[DFT (r2SCAN)] magnesium cadmium sulfide MgCd₃S₄ (space group Pm, #6): density ρ = 4.113 g cm⁻³, average nearest-neighbor distance = 2.497 Å, unit-cell parameter a = 6.700 Å, cell parameter along the b axis = 4.130 Å, unit-cell edge length c = 7.145 Å, ∠(a, c) of the conventional cell = 90.04 °
[PBE+D3(BJ)] V2SSe3 (space group P3m1): cell volume per atom = 18.1 A^3/atom
[DFT-PBEsol] Al₅P₄As (space group R3m, #160): theoretical direct gap Eg,dir = 2.212 eV
[WC] lithium lead oxide Li₂PbO₂ (space group C2/c, #15): bulk modulus = 41 GPa
[PET-OMAD-S (machine-learned potential)] Ga₄Sb₃Bi (space group P-4m2, #115): cell volume per atom = 29.3 A^3/atom
[PBE0@PBE] ZrSi₃C₄ (space group P3m1, #156): theoretical band gap = 1.71 eV
[DFT-PBE] half-Heusler LiZnN: theoretical direct gap Eg,dir = 0.714 eV; vs expt.: band gap 1.98 eV (photoacoustic spectroscopy)
[PBE+D3] As, 2D slab, +1% biaxial strain in its plane: E_strained − E_unstrained = 1.735 meV per atom, average in-plane stress (tensile positive) = 0.643 N/m
[DFT-PBEsol] C14 ScFe₂, +1% biaxial strain in the (0001) plane: unit-cell parameter a = 4.887 Å, unit-cell edge length c = 7.892 Å, density ρ = 6.373 g cm⁻³, average nearest-neighbor distance = 2.561 Å, shortest Sc nearest-neighbour distance = 2.833 Å, distance from Sc to its farthest first-shell neighbor = 2.988 Å; vs expt.: ScFe2 (P63/mmc): a = 4.954, c = 8.104 Å (powder, energy-dispersive XRD at zero pressure)
[DFT-PBE] iron oxide Fe₂O₃ (space group R-3c, #167), +1.5% biaxial strain in the (10-10) plane: theoretical band gap = 0.00 eV; vs expt.: unstrained Fe2O3 (hematite, R-3c): band gap 2.2 eV
[MACE-MPA-0 (machine-learned potential)] iron selenide FeSe, 2D slab, -1% uniaxial strain along a shortest lattice vector (remark: without LO-TO splitting): highest optical phonon frequency at Γ = 279 cm⁻¹
[WC] rock-salt YSe (space group Fm-3m): density of states within about 0.2 eV of the Fermi energy = 0.490 states/eV per atom, Fermi velocity averaged over the Fermi surface = 8.543 10⁵ m/s